DFT results

compound & symmetry & case & experiment & theory & result \\
\hline
cubic CoO$_{3}$Sr & - & (111) in-plane biaxial strain of -2% & unstrained CoO3Sr (cubic perovskite, Pm-3m): a = 3.855 Å; unstrained CoO3Sr (perovskite, Pm-3m): density = 5.605 g/cm³ (from unit-cell volume) & DFT-PBEsol & lattice constant a 3.751 Å; density 6.128 g/cm³; mean distance to the nearest neighbour 2.025 Å; shortest distance from Co to its first shell of neighbours 1.875 Å; longest distance from Co to its first shell of neighbours 1.875 Å; strain normal to the (111) plane 1.412 % \\
B$_{4}$Cr$_{3}$LuO$_{12}$ & R32 & - & - & PBE+U & lattice constant a 9.542 Å; lattice constant c 7.584 Å \\
MgCdTe2 & P-4m2 & - & - & DFT-PBEsol & lattice constant a 4.583 Å; lattice constant c 6.437 Å; density 4.814 g/cm³; mean distance to the nearest neighbour 2.793 Å; shortest distance from Cd to its first shell of neighbours 2.814 Å; longest distance from Cd to its first shell of neighbours 2.814 Å \\
ordered Hf$_{0.25}$Zr$_{0.25}$Ti$_{0.5}$O$_{2}$ & Pmm2 & uniaxial strain ∥ [001]: +3.6% & - & DFT-PBEsol & lattice constant a 3.828 Å; lattice constant b 3.848 Å; lattice constant c 10.46 Å; density 5.317 g/cm³; mean distance to the nearest neighbour 1.990 Å; shortest distance from O to its first shell of neighbours 1.960 Å \\
Ir2Ni6GeSi7 & Pm & -1% biaxial strain in the (001) plane & - & DFT-r2SCAN & lattice constant a 5.145 Å; lattice constant b 3.379 Å; lattice constant c 11.64 Å; density 8.252 g/cm³; mean distance to the nearest neighbour 2.306 Å; shortest distance from Ir to its first shell of neighbours 2.326 Å \\
Ca4CCl4 & I4/mmm & - & - & DFT-r2SCAN & lattice constant a 5.269 Å; lattice constant c 14.18 Å; density 2.650 g/cm³; mean distance to the nearest neighbour 2.726 Å \\
ordered Ta$_{0.5}$Nb$_{0.5}$N & Pmm2 & - & - & DFT-r2SCAN & lattice constant a 2.883 Å; lattice constant b 2.947 Å; lattice constant c 10.21 Å; density 11.56 g/cm³; mean distance to the nearest neighbour 2.223 Å \\
beta-InSe & P63/mmc & - & a = 4, c = 16.62 Å (β, exfoliated flakes, X-ray diffraction), density = 5.55 g/cm³ (hexagonal) & PBE+D3(BJ) & lattice constant a 4.033 Å; lattice constant c 16.78 Å; density 5.447 g/cm³; mean distance to the nearest neighbour 2.661 Å \\
Co$_{5}$Pd$_{3}$ & C2/m & - & - & DFT-PBEsol & lattice constant a 8.502 Å; lattice constant b 2.604 Å; lattice constant c 8.946 Å; density 10.48 g/cm³; mean distance to the nearest neighbour 2.507 Å; β of the conventional cell 100.9 ° \\
La4Zr3O12 & R-3 & +0.5% biaxial strain in the (0001) plane & - & DFT-PBEsol & lattice constant a 5.834 Å; lattice constant c 26.26 Å; density 6.574 g/cm³; mean distance to the nearest neighbour 2.145 Å; shortest distance from Zr to its first shell of neighbours 2.053 Å; longest distance from Zr to its first shell of neighbours 2.166 Å \\
Co$_{2}$GeLaSi & I4mm & - & - & DFT-PBE & lattice constant a 4.017 Å; lattice constant c 10.34 Å; density 7.117 g/cm³; mean distance to the nearest neighbour 2.477 Å \\
Co$_{3}$NiSi$_{8}$ & R$\bar{3}$m & - & - & DFT-PBEsol & lattice constant a 3.762 Å; lattice constant c 36.93 Å; density 5.065 g/cm³; mean distance to the nearest neighbour 2.283 Å; shortest distance from Si to its first shell of neighbours 2.261 Å; longest distance from Si to its first shell of neighbours 2.671 Å \\
HfPt$_{2}$Se$_{6}$ & C2/m & - & - & PBE+D3(BJ) & lattice constant a 18.53 Å; lattice constant b 3.732 Å; lattice constant c 5.708 Å; density 8.772 g/cm³; mean distance to the nearest neighbour 2.547 Å; β of the conventional cell 91.64 ° \\
rhombohedral BaTiO3 & R3m & -3% uniaxial strain along [0001] & unstrained BaTiO3 (P4mm): density = 6 g/cm³ (300 K); unstrained BaTiO3 (R3m): a = 5.655, c = 6.953 Å (diffraction) & DFT-PBEsol & lattice constant a 5.673 Å; lattice constant c 6.736 Å; density 6.186 g/cm³; mean distance to the nearest neighbour 2.066 Å; shortest distance from O to its first shell of neighbours 1.899 Å; longest distance from O to its first shell of neighbours 1.899 Å \\
GeO$_{6}$PbTi$_{2}$ & I4mm & (001) in-plane biaxial strain of -3% & - & DFT-PBE & lattice constant a 5.195 Å; lattice constant c 10.23 Å; density 5.673 g/cm³; mean distance to the nearest neighbour 1.942 Å; shortest distance from Ti to its first shell of neighbours 1.726 Å; longest distance from Ti to its first shell of neighbours 1.726 Å \\
HgZnTe2 & P-4m2 & -1.5% uniaxial strain along [001] & - & DFT-PBE & lattice constant a 4.540 Å; lattice constant c 6.336 Å; density 6.628 g/cm³; mean distance to the nearest neighbour 2.730 Å; shortest distance from Te to its first shell of neighbours 2.690 Å; longest distance from Te to its first shell of neighbours 2.851 Å \\
CdSeTe$_{5}$Zn$_{5}$ & P3m1 & - & - & DFT-PBEsol & lattice constant a 4.274 Å; lattice constant c 21.20 Å; density 5.726 g/cm³; mean distance to the nearest neighbour 2.600 Å \\
BiSbTe$_{3}$ & P2$_{1}$/m & (001) in-plane biaxial strain of -0.5% & - & PBE+D3(BJ) & lattice constant a 7.446 Å; lattice constant b 4.288 Å; lattice constant c 10.52 Å; density 7.240 g/cm³; mean distance to the nearest neighbour 3.017 Å; shortest distance from Te to its first shell of neighbours 2.935 Å \\
NbSi$_{4}$W & C2/m & - & - & DFT-PBE & lattice constant a 8.667 Å; lattice constant b 3.256 Å; lattice constant c 6.517 Å; density 7.575 g/cm³; mean distance to the nearest neighbour 2.652 Å; β of the conventional cell 112.0 ° \\
Pt2Al3 & P-3m1 & -0.8% biaxial strain in the (0001) plane & unstrained Pt2Al3 (Ni2Al3 type, P-3m1): a = 4.207, c = 5.173 Å (powder XRD with LaB6 standard); unstrained Pt2Al3 (phase not stated): density = 9.862 g/cm³ (phase stable below 1794 K, X-ray) & DFT-PBEsol & lattice constant a 4.174 Å; lattice constant c 5.208 Å; density 9.957 g/cm³; mean distance to the nearest neighbour 2.513 Å; shortest distance from Pt to its first shell of neighbours 2.502 Å; longest distance from Pt to its first shell of neighbours 2.962 Å \\
Na2HgI4 & I-4 & -2% biaxial strain in the (001) plane & - & DFT-r2SCAN & lattice constant a 6.663 Å; lattice constant c 13.73 Å; density 4.110 g/cm³; mean distance to the nearest neighbour 2.902 Å; shortest distance from Na to its first shell of neighbours 3.058 Å; longest distance from Na to its first shell of neighbours 3.060 Å \\
pseudobrookite MgO$_{5}$Ti$_{2}$ & - & (100) in-plane biaxial strain of +2% & MgO5Ti2 (Cmcm): a = 3.739, b = 9.719, c = 10.016 Å (powder XRD, on the paper's own axes); unstrained MgO5Ti2 (Cmcm): density = 3.58 g/cm³ & DFT-r2SCAN & lattice constant a 3.679 Å; lattice constant b 9.923 Å; lattice constant c 10.20 Å; density 3.567 g/cm³; mean distance to the nearest neighbour 1.899 Å; shortest distance from O to its first shell of neighbours 1.819 Å \\
In2SbCl & Pmn21 & +2% uniaxial strain along [010] & - & DFT-PBEsol & lattice constant a 4.513 Å; lattice constant b 9.431 Å; lattice constant c 5.452 Å; density 5.537 g/cm³; mean distance to the nearest neighbour 2.709 Å; shortest distance from In to its first shell of neighbours 2.601 Å \\
MoVS4 & P-6m2 & +0.5% biaxial strain in the (0001) plane & - & PBE+D3(BJ) & lattice constant a 3.161 Å; lattice constant c 11.79 Å; density 4.478 g/cm³; mean distance to the nearest neighbour 2.375 Å; shortest distance from Mo to its first shell of neighbours 2.401 Å; longest distance from Mo to its first shell of neighbours 2.401 Å \\
Mo4S2SeTe5 & P3m1 & +1% uniaxial strain along [11-20] & - & rev-vdW-DF2 & lattice constant a 3.414 Å; density 7.072 g/cm³; mean distance to the nearest neighbour 2.599 Å; shortest distance from Se to its first shell of neighbours 2.550 Å; longest distance from Se to its first shell of neighbours 2.557 Å; mean transverse strain -0.234 % \\
NbW$_{4}$ & Fmmm & uniaxial strain ∥ [010]: -1% & - & DFT-PBEsol & lattice constant a 3.175 Å; lattice constant b 4.440 Å; lattice constant c 22.61 Å; density 17.25 g/cm³; mean distance to the nearest neighbour 2.730 Å; shortest distance from Nb to its first shell of neighbours 2.730 Å \\
BiKO$_{6}$Zr$_{2}$ & Amm2 & P = 8 GPa & - & DFT-PBEsol & lattice constant a 8.190 Å; lattice constant b 5.716 Å; lattice constant c 5.811 Å; density 6.428 g/cm³; mean distance to the nearest neighbour 2.112 Å; mean distance from the Zr site to its 6 nearest neighbours 2.061 Å \\
chalcopyrite CuGaSe$_{2}$ & - & - & a = 5.61, c = 11 Å (chalcopyrite, 298 K), density = 5.56 g/cm³ (chalcopyrite) & DFT-PBE & lattice constant a 5.678 Å; lattice constant c 11.27 Å; density 5.325 g/cm³; mean distance to the nearest neighbour 2.443 Å \\
Cu2ClBr & P3m1 & -0.8% biaxial strain in the (0001) plane & - & DFT-PBE & lattice constant a 3.912 Å; lattice constant c 19.67 Å; density 4.634 g/cm³; mean distance to the nearest neighbour 2.383 Å; shortest distance from Cu to its first shell of neighbours 2.320 Å; longest distance from Cu to its first shell of neighbours 2.482 Å \\
Tl2InI3 & Cmmm & - & - & DFT-PBEsol & lattice constant a 5.831 Å; lattice constant b 17.51 Å; lattice constant c 4.125 Å; density 7.131 g/cm³; mean distance to the nearest neighbour 3.568 Å; shortest distance from I to its first shell of neighbours 3.564 Å \\
Cd$_{3}$Pd & Pm$\bar{3}$m & - & - & DFT-PBEsol & lattice constant a 4.161 Å; density 10.23 g/cm³; mean distance to the nearest neighbour 2.942 Å \\
Br$_{3}$GaLa$_{3}$ & Pm$\bar{3}$m & - & a = 6.075 Å (diffraction) & DFT-PBE & lattice constant a 6.145 Å; density 5.196 g/cm³; mean distance to the nearest neighbour 3.073 Å \\